Computed values

BaSiF6 (R-3) was studied in DFT-PBEsol, where its electron effective mass m* equals 0.52 m_e.

Within DFT-PBEsol, RuNi3Pt2 (P3m1, No. 156) is found to have a magnetization M of 0.3 μ_B/atom.

WTeO6 (Cmmm) was studied in MACE-MPA-0 (machine-learned potential), where its lowest optical phonon frequency at Γ (imaginary shown as negative) equals -85.56 cm^-1.

GaAl3P2Sb2 (Amm2, No. 38) (under uniaxial strain of -2% in the [001] direction) was studied in PET-MAD-S 1.6 (machine-learned potential), where its mean atomic volume equals 24 Å^3/atom.

Within AK13, Cs2NaCoC6N6 (Fm-3m, No. 225) is found to have a mean electronic dielectric constant ε_∞ of 2.230, a static refractive index n(0) averaged over directions of 1.493 and an optical birefringence (extraordinary minus ordinary) of 0.000.

Ca2Ti2SnO8 (C2/m, No. 12) (under uniaxial strain of +1.5% in the [001] direction) was studied in DFT-r2SCAN (remark: doubtful), where its electron effective mass m* equals 2.18 m_e.

MnFeAu4Pd3 (P-1) (P-1 order with 100% unlike pairs) was studied in DFT-r2SCAN, where its mean atomic volume equals 16 Å^3/atom.

TiOsFeAl (F-43m) was studied in SCAN+rVV10, where its heat of formation equals -0.6 eV atom⁻¹.

Within SevenNet-0 (machine-learned potential), SiGe11 (C222, No. 21) (remark: without LO-TO splitting) is found to have a highest phonon wavenumber at q = 0 (without LO–TO splitting) of 293 cm^-1.

Within PET-OMat-S (machine-learned potential), Ag2HgSiSe3Te (Cm, No. 8) is found to have a Hill-averaged shear modulus G_H of 14.20 GPa, an aggregate Young's modulus Y (VRH) of 38.27 GPa, a polycrystalline Poisson's ratio ν (Hill average) of 0.347, a longitudinal sound velocity v_l (polycrystalline) of 3.184 km s⁻¹, a shear sound speed (polycrystalline) of 1.541 km s⁻¹ and a Debye temperature from elastic constants of 169.7 K.

Within DFT-r2SCAN, Ga2B4N3P3 (P3m1, No. 156) is found to have a density of electronic states g(E) within roughly 0.4 eV on either side of the Fermi level of 0.115 states/eV per atom.

Mg2Ge3ZnS6 (P2/m, No. 10) (at a pressure of 6 GPa) was studied in DFT (LDA), where its density of electronic states g(E) within roughly 0.4 eV on either side of the Fermi level equals 0.065 states/eV per atom.

KIrTe2 (P-3m1, No. 164) was studied in DFT-r2SCAN, where its bulk modulus K equals 51 GPa.

Within EAM (force field), FeCo5Al4 (P4/mmm, No. 123) (at a pressure of 20 GPa) is found to have a mean atomic volume of 11 Å^3/atom.

Within PET-OMat-S (machine-learned potential), RuFe3Zn4 (P4/mmm) is found to have a heat of formation of 0.1 eV atom⁻¹.

Experiment gives LuNi2 (Fd-3m) a volume of 14.81 Å³/atom (diffraction). Within DFT-HSE06, C15 LuNi2 is found to have a mean atomic volume of 15 Å^3/atom.

Within DFT-PBEsol, MnCu5Sb (P4/mmm, No. 123) is found to have a mean atomic volume of 14 Å^3/atom.

NbSn2 (Fddd, No. 70) (at a pressure of 1 GPa) was studied in DFT-r2SCAN, where its density of electronic states g(E) within roughly 0.4 eV on either side of the Fermi level equals 0.491 states/eV per atom.

Within HSE06+D3, HfPt2S2Se4 (Cm, No. 8) is found to have a computed smallest valence-to-conduction band gap at the same k-point of 1.618 eV.

stannite Cu2CdSnSe4 was studied in PET-MAD-S 1.6 (machine-learned potential), where its heat of formation equals -0.5 eV atom⁻¹.

CoPS (Pca21, No. 29) was studied in PET-OMat-S (machine-learned potential), where its heat of formation equals -0.6 eV atom⁻¹.

AuAlTi2O6 (P4/mmm, No. 123) (at a pressure of 3 GPa) was studied in DFT-HSE06, where its mean atomic volume equals 11 Å^3/atom.

Cd4Se3Te (R3m, No. 160) was studied in DFT-HSE06, where its computed smallest valence-to-conduction band gap at the same k-point equals 0.918 eV.

Within r²SCAN+D3(BJ), C4H4GaI3N2 (P-1) (at 4 GPa) is found to have a first-shell N bond distance (max.) of 1.333 Å and a relative change in volume ΔV/V_0 of -18.95 %.